Simulation summary

At the r²SCAN level, Au2Sb in C2/m shows a bulk modulus B0 of 95 GPa.
At the r2SCAN+U level, CuFeF6 in Fm-3m shows a Pugh's ratio B/G of 2.09, a longitudinal elastic wave velocity (vl) of 7.28 km s⁻¹, a transverse sound velocity of 3.93 km s⁻¹, an average sound velocity of 4.39 km s⁻¹, a Debye temp. of 548 K and a κph,min of 1.5 W/(m K).
At the r²SCAN level, AgBiP₂O₇ in P2₁/c, monoclinic shows an energy above the convex hull of 0.0 meV atom⁻¹, a cohesive energy Ec of 4.81 eV/atom, a mass density of 5.52 g/cm3 and an E_form (SOC) of -1.866 eV/atom.
According to r2SCAN+U, Pb₂Mn(HF₂)F₈ in P1̄, triclinic has an absolute local spin moment on Mn including SOC of 2.48 μB.
At the r²SCAN level, Mg₂Cu₂Si in C2/c, monoclinic shows a width of the energy range where the principal components of Re ε differ in sign of 0.00 eV and an interband ε2 averaged over 800–2500 nm of 44.
According to r²SCAN, GdYV₂O₈ in I4̄m2, tetragonal has an electron effective mass of 1.20 mₑ.
According to r²SCAN, AgCuRuO₄ in Imma, orthorhombic has an E_form of -0.8 eV/atom.
At the r²SCAN level, Sc₆PSe₅ in C2/m, monoclinic shows a width of the energy range where the principal components of Re ε differ in sign of 0.10 eV and an interband ε2 averaged over 800–2500 nm of 34.
At the r2SCAN+rVV10 level, C₃H₆LiO₇P in P1̄, triclinic shows a H 1s orbital occupancy per atom of 0.5, a centroid of the occupied H 1s PDOS (E_VBM = 0) of -6.60 eV, a C 2p orbital occupancy per atom of 2.5, a centroid of the occupied C 2p PDOS (E_VBM = 0) of -4.78 eV, a P 3p orbital occupancy per atom of 1.1 and a centroid of the occupied P 3p PDOS (E_VBM = 0) of -5.49 eV.
At the r²SCAN level, Co₃Ir in P6₃/mmc, hexagonal shows a Co 3d orbital occupancy per atom of 7.7, a DOS-weighted average of E − EF over occupied Co 3d states of -2.66 eV, an Ir 5d orbital occupancy per atom of 8.1 and a DOS-weighted average of E − EF over occupied Ir 5d states of -3.32 eV.
According to r²SCAN, ScTiAl in P6₃/mmc, hexagonal has an ε2^inter(3 eV) of 12 and an ε2^inter(5 eV) of 4.9.
At the r²SCAN level, Gd₃Ni₂Rh₂Si₄ in Immm, orthorhombic shows a shortest Ni–Si distance of 2.29 Å, a shortest Rh–Si distance of 2.39 Å, a shortest Gd–Si distance of 2.97 Å and a shortest Gd–Ni distance of 3.05 Å.
According to r²SCAN, NbMoZn₄ in F4̄3m, cubic has a mean atoms-in-molecules (AIM) charge on Nb of 0.90 e, a mean atoms-in-molecules (AIM) charge on Mo of 0.06 e and a mean atoms-in-molecules (AIM) charge on Zn of -0.24 e.
According to r2SCAN+rVV10, zinc acetate dihydrate in C2/c, monoclinic has a cell volume per atom of 9 Å³/atom. Experimentally, it has a volume of 9.86 Å³/atom (292 K, diffraction).
According to r2SCAN shifted to the HSE06 gap, AgPdO₂ in P2/m, monoclinic has a RI (long-wavelength limit) of 3.10, an optical dielectric constant of 9.62, a n at 589 nm of 4.11, a birefringence Δn at long wavelengths of 0.262, a birefringence at 589 nm of 0.465 and an E_onset (direct absorption, α = 1/μm) of 1.80 eV.
According to r2SCAN+U, Mn₃OF₅ in P1̄, triclinic has an average Bader volume of Mn of 9.3 Å^3, an average Bader volume of O of 14.3 Å^3 and an average Bader volume of F of 13.5 Å^3.
At the r²SCAN level, LaScMgGa in F-43m shows a wavelength at the reflectance minimum of 420 nm and a R_min at the reflectivity dip of 53 %.
At the r2SCAN+rVV10 level, CeCdI₆ in P3̄1m, trigonal shows a Ce 5d orbital occupancy per atom of 2.2, a Ce 4f orbital occupancy per atom of 1.1, a centroid of the occupied Ce 4f PDOS (E_VBM = 0) of -0.79 eV, a Cd 4d orbital occupancy per atom of 10, a centroid of the occupied Cd 4d PDOS (E_VBM = 0) of -7.97 eV and an I 5p orbital occupancy per atom of 5.3.
At the r2SCAN+rVV10 level, Pb(H₂SO₄)(HSO₄)₂ in P1̄, triclinic shows a Pb 6s orbital occupancy per atom of 1.9, a centroid of the occupied Pb 6s PDOS (E_VBM = 0) of -4.22 eV, a Pb 6p orbital occupancy per atom of 0.8, a centroid of the occupied Pb 6p PDOS (E_VBM = 0) of -4.74 eV, a H 1s orbital occupancy per atom of 0.4 and a centroid of the occupied H 1s PDOS (E_VBM = 0) of -8.51 eV.
At the r2SCAN + SOC level, C₆H₈O₅ in P2/c, monoclinic shows a VB spin splitting of 0.00 meV, a linear spin-splitting coefficient for holes of 0.00 eV Å, a conduction-band spin splitting of 0.00 meV and a SOC-induced spin-splitting parameter α (conduction band) of 0.00 eV Å.
At the r²SCAN level, Sr2Pt4GaSi3 in P-4m2 shows a density of states at the Fermi energy including spin-orbit interaction of 0.52 per eV per atom.
According to r²SCAN, Ru₂HfIn in P4/mmm, tetragonal has an E_form of -0.5 eV/atom.
At the r²SCAN level, MgRh₂As in P4/mmm, tetragonal shows a mean atoms-in-molecules (AIM) charge on Mg of 1.63 e, a mean atoms-in-molecules (AIM) charge on Rh of -0.68 e and a mean atoms-in-molecules (AIM) charge on As of -0.26 e.
At the r2SCAN+rVV10 level, Tl₃PuBr₂Cl₆ in C2/m, monoclinic shows a spontaneous magnetization of 0.14 T and a spin polarisation P(EF) of 63 %.
At the r²SCAN level, LaPd₆Si₄ in P6̄m2, hexagonal shows an ε1 at 633 nm of -0.64 and an imaginary part of the dielectric constant at a wavelength of 633 nm of 13.
According to r²SCAN, ordered Mg₂.₅Zn₀.₅Rh₂ in P4/mmm, tetragonal has a plasma frequency of 5.59 eV, an rms electron group velocity at EF of 6.90 ×10⁵ m/s, an interconnect figure of merit ρλ of 11.2 ×10⁻¹⁶ Ω m², a minimum plasma frequency of 4.97 eV, an ωp,max of 5.87 eV and a product of resistivity and electron mean free path along the most favourable axis of 10.0 ×10⁻¹⁶ Ω m².
According to r2SCAN shifted to the HSE06 gap, Th₂(CN₂)N₂ in I4/mmm, tetragonal has a no(589 nm) of 2.35 and a refractive index n in the crystallographic c direction at λ = 589 nm of 2.62.
According to r²SCAN, Mg₆ZnBi in Amm2, orthorhombic has a plasma frequency of 5.53 eV, an rms electron group velocity at EF of 8.32 ×10⁵ m/s, an interconnect figure of merit ρλ of 14.1 ×10⁻¹⁶ Ω m², a minimum plasma frequency of 4.94 eV, an ωp,max of 6.14 eV and a product of resistivity and electron mean free path along the most favourable axis of 11.8 ×10⁻¹⁶ Ω m².
At the r2SCAN+U level, NiSn3F9 in Cc shows a cell volume per atom of 16 Å³/atom.
According to r2SCAN+rVV10, Pb5Bi2Po2S6 in P-3m1 has a Pb 6s orbital occupancy per atom of 1.9, a centroid of the occupied Pb 6s PDOS (E_VBM = 0) of -7.38 eV, a Pb 6p orbital occupancy per atom of 1.5, a Bi 6s orbital occupancy per atom of 2.0, a centroid of the occupied Bi 6s PDOS (E_VBM = 0) of -10.57 eV and a Bi 6p orbital occupancy per atom of 2.5.
At the r2SCAN+U level, TlGaUBr₆ in P3̄1c, trigonal shows an electron effective mass mn* (density of states) of 12 mₑ, a 300 K effective density of conduction-band states NC of 1e+21 cm⁻³, a CB1–CB2 separation within the CBM spin channel of 0.00 eV, a separation between Ec↑ and Ec↓ of 1.00 eV, an effective hole mass of 1.1 mₑ and a mh* (DOS) of 0.65 mₑ.
According to r²SCAN, Y3Au4Sn4 in Immm has a shortest Au–Sn distance of 2.70 Å, a shortest Y–Sn distance of 3.16 Å and a shortest Y–Au distance of 3.18 Å.